1. monoclinic Hf3Pt4Zn2 in C2/m: DFT (r2SCAN) atomic volume 17.3 A^3/atom
2. hexagonal Ba7Cu3 in P6_3mc: DFT (r2SCAN) atomic volume 44.3 A^3/atom
3. Ti6NiPt5 in C2/m: DFT (r2SCAN) atomic volume 15.1 A^3/atom
4. monoclinic K2NdTbSe4 in P2/m: r²SCAN+rVV10 atomic volume 29.6 A^3/atom
5. Dy2Rh3Ge5 in Ibam: DFT (r2SCAN) atomic volume 17.6 A^3/atom
6. tetragonal SrMnSi in P4/nmm: DFT (r2SCAN) atomic volume 23.5 A^3/atom
7. orthorhombic Zr4AlN2 in Cmcm: DFT (r2SCAN) atomic volume 15.8 A^3/atom
8. orthorhombic lithium cobalt silicate in Pmn2_1: r²SCAN+U atomic volume 10.1 A^3/atom
9. orthorhombic NiSn4 in Fddd: DFT (r2SCAN) atomic volume 23.6 A^3/atom
10. cubic Nd3Rh4Ge13 in Pm-3n: DFT (r2SCAN) atomic volume 18.6 A^3/atom
11. K6FeS4 in P63mc: r²SCAN+rVV10 atomic volume 28.3 A^3/atom
12. orthorhombic Ba3Ca4Au4 in Immm: DFT (r2SCAN) atomic volume 33.1 A^3/atom
13. monoclinic Sc3MgO in Cm: DFT (r2SCAN) atomic volume 20.2 A^3/atom
14. rhombohedral Tl3MnIn3I8 in R-3m: r²SCAN+U+rVV10 atomic volume 43.0 A^3/atom
15. Te in Pm-3m: r²SCAN+rVV10 atomic volume 31.9 A^3/atom [experiment: Te (P3121): volume = 33.99 Å³/atom (diffraction)]
16. rhombohedral Rb3KCdCl6 in R-3c: r²SCAN+rVV10 atomic volume 30.1 A^3/atom